DFT results

formula  space group  theory  remark  result  experiment
AgY on a-HfO2  -  r2SCAN  a learned potential made the glass  work function of the separated electrode 3.05 eV; work of separation W_sep without relaxation 3.11 J m⁻²  -
P4/mmm TaRu(101) on P6/mmm TiB2(10-12)  -  r2SCAN+rVV10  -  interface separation energy 4.51 J m⁻²; minimum distance across the interface d_min 2.10 angstrom; work function of TaRu minus that of TiB2 -0.465 eV  -
TiCrC2  P63/mmc, no. 194  r2SCAN  -  V/N 9.1 Å³/atom  -
GaPO4  P6222, no. 180  r2SCAN  -  V/N 15.1 Å³/atom  GaPO4 (P3121): volume 12.60 Å³/atom (173 K, diffraction)
trigonal BaMg2As2(10-11)/rhombohedral GeTe(11-20) interface  -  r2SCAN+rVV10 with HSE06 band edges  -  valence band discontinuity ΔEv (positive if higher in BaMg2As2) -0.448 eV; conduction band discontinuity ΔEc (positive if higher in BaMg2As2) 0.420 eV  -
P-3m1 SiTe2(0001) on Fm-3m Ag(111)  -  r2SCAN+rVV10  -  interface separation energy 1.18 J m⁻²; minimum distance across the interface d_min 2.72 angstrom; work function of SiTe2 minus that of Ag 0.641 eV  -
YCuAl (20-21)  P-62m, no. 189  r2SCAN  -  specific surface energy 1.44 J m⁻²  -
Pb on SiGe(001)  -  r2SCAN with HSE06 band edges  -  electron injection barrier 0.867 eV; hole injection barrier 0.168 eV  -
cubic GeTe(110)/tetragonal HfO2(001) stack, lattice match 2  -  r2SCAN+rVV10  -  interface separation energy 0.324 J m⁻²; minimum distance across the interface d_min 2.38 angstrom; interface dipole potential -0.0381 eV  -
PtSe2/GaSe van der Waals heterostructure  -  r2SCAN+rVV10 with HSE06 band edges  this method failed a lab check: barrier for holes  valence band discontinuity ΔEv (positive if higher in GaSe) -0.547 eV  -
rhombohedral BiFeO3(11-20)/tetragonal BaTiO3(110) interface  -  r2SCAN+rVV10 with HSE06 band edges  -  valence band discontinuity ΔEv (positive if higher in BiFeO3) 0.537 eV; conduction band discontinuity ΔEc (positive if higher in BiFeO3) 0.633 eV  -
tetragonal GeO2(110)/cubic AlAs(110) stack  -  r2SCAN+rVV10  -  interface separation energy 0.875 J m⁻²; minimum distance across the interface d_min 1.81 angstrom; interface dipole potential 1.74 eV  -
Co8Si  I4/mmm, no. 139  r2SCAN  -  V/N 10.8 Å³/atom  -
R-3 CaPtF6(01-12) on Cmcm Ta3N5(001)  -  r2SCAN+rVV10  -  interface separation energy 1.05 J m⁻²; minimum distance across the interface d_min 2.01 angstrom; interface dipole potential 0.851 eV  -
Cmcm CrB(010) on Fm-3m GeTe(100)  -  r2SCAN+rVV10 with HSE06 band edges  this method failed a lab check: a barrier's change between two metals on one substrate  electron injection barrier 0.252 eV; hole injection barrier 0.0296 eV  -
ordered GeTe0.875Se0.125  R3m, no. 160  HSE06  -  theoretical electronic band gap 0.62 eV  -
trirutile Bi2MgO6(110)/cubic SrTiO3(110) interface  -  r2SCAN+rVV10 with HSE06 band edges  -  valence band discontinuity ΔEv (positive if higher in Bi2MgO6) -0.488 eV; conduction band discontinuity ΔEc (positive if higher in Bi2MgO6) -2.75 eV  -
F-43m ScNiSb(110) on F-43m InAs(110)  -  r2SCAN+rVV10  -  interface separation energy 1.95 J m⁻²; minimum distance across the interface d_min 2.40 angstrom; interface dipole potential -0.217 eV  -
GaAsSb (Sb fraction 0.5)–InGaAs (In fraction 0.375) heterointerface (substrate: InP(001))  -  HSE06 with spin–orbit coupling  -  valence band discontinuity ΔEv (positive if higher in GaAs0.5Sb0.5) 0.314 eV; theoretical bandgap of GaAs0.5Sb0.5 0.741 eV; theoretical bandgap of In0.375Ga0.625As 0.602 eV  -
WSeTe/PtTe2 van der Waals heterostructure  -  r2SCAN+rVV10  -  interfacial binding energy (Eb) 15.6 meV Å⁻²; van der Waals gap 3.91 angstrom; interface dipole energy -0.141 eV  -
PdS2 on HfSSe  -  r2SCAN+rVV10 with HSE06 band edges  -  conduction band discontinuity ΔEc (positive if higher in PdS2) 0.772 eV  -
tetragonal TiGa3(001)/cubic Cu3NbS4(110) stack, lattice match 3  -  r2SCAN+rVV10  this method failed a lab check: work of separation  interface separation energy 1.55 J m⁻²  -
stannite Ag2ZnSnS4(001)/fluorite ThO2(110) stack  -  r2SCAN+rVV10  -  interface separation energy 0.929 J m⁻²; minimum distance across the interface d_min 2.31 angstrom; interface dipole potential 1.63 eV  -
P21/c Mg3P2O8(011) on P2/c ZnWO4(110)  -  r2SCAN+rVV10 with HSE06 band edges  -  valence band discontinuity ΔEv (positive if higher in Mg3P2O8) 0.0222 eV; conduction band discontinuity ΔEc (positive if higher in Mg3P2O8) 2.92 eV  -